With MACE-MPA-0 (machine-learned potential), we obtain for LuYAu₆ in R-3m, #166 a single-crystal elastic constant C11 of 140.0 GPa, a single-crystal elastic constant C12 of 87.63 GPa, a single-crystal elastic constant C13 of 71.72 GPa, a single-crystal elastic constant C33 of 156.3 GPa and a single-crystal elastic constant C44 of 8.57 GPa.
With MACE-MPA-0 (machine-learned potential), we obtain for BiSmCuO₄ in I4mm, #107 a single-crystal elastic constant C44 of 33.68 GPa, a Voigt-Reuss-Hill Poisson ratio ν_VRH of 0.292, a vL (polycrystal) of 4.430 km/s, a speed of sound (shear waves, polycrystal) of 2.401 km/s and a Debye temperature from elastic constants of 331.0 K.
Calculations on In₄NP₂As in R3m, #160 with DFT (PBEsol) yield a volume of 23.4 A^3/atom.
Calculations on an atomically thin sheet of MgAl₂H₈ (biaxial in-plane strain ε = +0.5%) with HSE06 hybrid DFT yield an electron affinity χ of 2.74 eV.
With DFT (PBEsol), we obtain for InBi₂FeO₆ in R3, #146 (remark: doubtful) a harmonic average of the effective mass of holes over crystal directions of 1.819 m₀.
Calculations on wurtzite InN (+0.8% (0001) biaxial strain) with PET-OMat-S (machine-learned potential) yield a volume of 16.2 A^3/atom. In the lab, unstrained InN (P63mc) shows a volume of 15.39 Å³/atom (diffraction).
Calculations on CuVOTe in P4/nmm, #129 (-0.5% (001) biaxial strain) with DFT (PBE) yield a magnetic moment of 0.52 μB per atom.
With MACE-MPA-0 (machine-learned potential), we obtain for Ta₃AlC₂ MAX phase (uniaxial strain ε = -1.5% along [0001]) a volume of 13.1 A^3/atom. Measurements on unstrained Ta3AlC2 (P63/mmc) find a volume of 13.18 Å³/atom (293 K, diffraction).
Calculations on Al₅P₃As₂ in I-4m2, #119 with r2SCAN meta-GGA (remark: without LO-TO splitting) yield a maximum zone-center phonon frequency (no LO-TO splitting) of 463 cm⁻¹.
Calculations on GaAlO₃ in Cm, #8 (+3% (100) biaxial strain) with WC yield a harmonic average of the effective mass of holes over crystal directions of 3.593 m₀.
With r²SCAN+rVV10, we obtain for TiNb₂TaC₄ in P2/m, #10 (uniaxial strain ε = +1.2% along [010]) a D(E) averaged from about 0.2 eV below to about 0.2 eV above EF of 0.335 states/eV per atom, a strain energy of 2.494 meV per atom and an applied uniaxial stress (σ > 0 for tension) of 5.960 GPa.
With DFT (PBE), we obtain for ZrSiC₂ in P3m1, #156 an E_f of -0.07 eV atom⁻¹.
Calculations on Li₂TaNbO₆ in P4mm, #99 with DFT (PBE) yield a lowest zone-centre optic mode frequency (negative when imaginary) of 56.50 cm⁻¹ and an average high-frequency dielectric constant of 4.520.
Calculations on HfTiNbN₃ in P-3m1, #164 (uniaxial strain ε = -1.5% along [0001]) with PET-OMat-S (machine-learned potential) yield a volume of 10.7 A^3/atom.
Calculations on W₂SSe₃ in P-3m1, #164 with PBE+D3(BJ) yield a unit-cell edge length a of 3.245 Å, a length of lattice vector c of 25.23 Å, a calculated density of 9.191 g cm⁻³, an average nearest-neighbor distance of 2.493 Å, a shortest S–X distance (X in the first shell) of 2.420 Å and a longest S bond length in the first coordination shell of 2.420 Å.
Calculations on Pd3Zn3SnGe in Pm with DFT (PBE) yield a D(E) averaged from about 0.2 eV below to about 0.2 eV above EF of 0.279 states/eV per atom.
With rigid-ion Morse (force field), we obtain for MgZnO2 in P3m1 (at 5 GPa) a volume of 11.4 A^3/atom.
Calculations on InGaO₃ in Cm, #8 (-1.5% (100) biaxial strain) with DFT (PBE) yield a unit-cell edge length a of 12.82 Å, a lattice parameter b of 3.177 Å, a length of lattice vector c of 6.349 Å, a calculated density of 6.186 g cm⁻³, an average nearest-neighbor distance of 1.971 Å and a shortest Ga–X distance (X in the first shell) of 1.897 Å.
Calculations on Mn3Co5 in Im-3m with PET-OMat-S (machine-learned potential) yield a VRH shear modulus G of 83.85 GPa, a VRH Young's modulus of 212.9 GPa, a single-crystal elastic constant C11 of 231.4 GPa, a single-crystal elastic constant C12 of 115.6 GPa and a single-crystal elastic constant C44 of 107.5 GPa.
Calculations on InGaSe₂ in R3m, #160 with SevenNet-l3i5+D3(BJ) (machine-learned potential) yield a lowest zone-centre optic mode frequency (negative when imaginary) of 33.70 cm⁻¹.
With DFT (PBEsol), we obtain for AlGa₃P₄ in P-43m, #215 (+1.2% (001) biaxial strain) a harmonic average of the effective mass of holes over crystal directions of 0.236 m₀, a strain energy of 2.296 meV per atom and a ⟨σ∥⟩ (tension positive) of 1.594 GPa.
Calculations on RuRhAl in I4mm, #107 with DFT (PBE) yield a D(E) averaged from about 0.2 eV below to about 0.2 eV above EF of 1.383 states/eV per atom and an average band velocity magnitude at EF of 2.502 10⁵ m/s.
Calculations on GeSi₅N₈ in I-4, #82 ((001)-plane biaxial strain: +1.6%, cell clamped out of plane) with GFN1-xTB (tight binding) (remark: doubtful) yield a harmonic average of the effective mass of holes over crystal directions of 2.502 m₀.
Calculations on Cd2SeTe in P3m1 (+2.25% biaxial strain in the (0001) plane) with HSE06@PBE yield a calculated minimum direct band gap of 0.864 eV.
With DFT (PBE), we obtain for cubic BaZrO₃ a VRH shear modulus G of 94.40 GPa, a VRH Young's modulus of 233.8 GPa, a single-crystal elastic constant C11 of 289.8 GPa, a single-crystal elastic constant C12 of 78.30 GPa and a single-crystal elastic constant C44 of 87.50 GPa. In the lab, it shows a shear modulus of 97.2 GPa (polycrystal, 96% dense, 298 K) and a Young's modulus of 243 GPa.
Calculations on a sheet of ZrSnSe4 (-1.6% biaxial strain in its plane) with DFT-LDA yield an electron work function of 5.83 eV.
Calculations on LaB6 in Pm-3m with r2SCAN meta-GGA yield a compression modulus of 180 GPa. When it is measured, the bulk modulus is 170 GPa (single crystal, 200 K, ultrasonic).
Calculations on SnGeO₄ in P-42₁m, #113 ([001], [110] shear strain component = +4.5%) with PBE+D3(BJ) yield a calculated band gap of 1.02 eV.
With DFT (PBEsol), we obtain for TaNbSb₂O₁₀ in Pm, #6 a harmonic average of the effective mass of holes over crystal directions of 2.387 m₀.
Calculations on Ge₃SiO₈ in P2, #3 (uniaxial strain ε = +3% along [100]) with DFT (PBE) yield a longest Si bond length in the first coordination shell of 1.870 Å and a mean transverse normal strain of -0.719 %.
Calculations on NaCu2 in Fd-3m with r2SCAN meta-GGA yield a lowest zone-centre optic mode frequency (negative when imaginary) of 125.5 cm⁻¹.
With PBE+D3(BJ), we obtain for B3PAsSb in Cm a calculated band gap of 0.72 eV.